rhombohedral RuCo (R-3m) by DFT-r2SCAN → magnetic moment 1.1 μB per atom
trigonal FeMg2SrH8 (P-3m1) by HSE03 → calculated energy band gap 3.6 eV
α-tin by DFT-PBE → DOS within ~0.2 eV of E_F 0.077 states/eV per atom, G_Hill 21.10 GPa, polycrystalline Young's modulus (Hill) 53.11 GPa, C11 56.44 GPa, C12 26.81 GPa, C44 26.74 GPa [experiment: C11 = 69 GPa (inelastic neutron scattering), C12 = 29.3 GPa (gray tin, 300 K), C44 = 36.2 GPa (semiconducting form); Sn (I41/amd): shear modulus = 18.4 GPa (cast), Young's modulus = 55 GPa (298 K)]
rutile titania (P42/mnm), at 7.5 GPa by CHGNet 0.3.0 (machine-learned potential) → H − H(P21/c) -10.68 meV per atom
rhombohedral AlBi3O6 (R3) by DFT-PBEsol → crystal density 8.905 g/cm^3, nearest-neighbor distance averaged over all atoms 2.060 Å, unit-cell edge length a 5.778 Å, unit-cell parameter c 14.51 Å, average Bi-site bond length (6 nearest neighbors) 2.388 Å
tetragonal Cr2WMoPb4O12 (I4/mmm) by rSCAN (remark: not the ground state; doubtful) → magnetic moment 0.2 μB per atom
cubic Ni6PtMn (Fm-3m), +1.5% uniaxial strain along [001], other dimensions held by DFT-PBEsol (remark: doubtful) → spin polarization near the Fermi level -48.88 %
rhombohedral InBNAs (R3m), on the lattice of InBNP by DFT-PBEsol → G_Hill 65.98 GPa, polycrystalline Young's modulus (Hill) 174.8 GPa, C11 280.1 GPa, C12 104.0 GPa, C13 91.18 GPa, C33 373.6 GPa
tetragonal ordered In0.5Ga0.5N (P-4m2) by PET-OMAD-S (machine-learned potential) → C44 94.44 GPa, ν (Hill average) 0.300, H_V (empirical estimate) 10.56 GPa, polycrystalline P-wave velocity 6.089 km/s, shear sound speed (polycrystalline) 3.252 km/s, Θ_D (elastic) 455.9 K
tetragonal ZrSi5N8 (I-4) by GFN1-xTB (tight binding) → C33 241.9 GPa, C44 74.86 GPa
LiCuTi4S8 (F-43m), -2% uniaxial strain along [111] by DFT-PBE (remark: doubtful) → DOS within ~0.4 eV of E_F 0.487 states/eV per atom
tetragonal VCaBaO4 (I4mm), +3% biaxial strain in the (100) plane by PET-OMat-S (machine-learned potential) → strain energy 11.56 meV per atom, half-trace of the in-plane stress tensor (compression negative) 4.134 GPa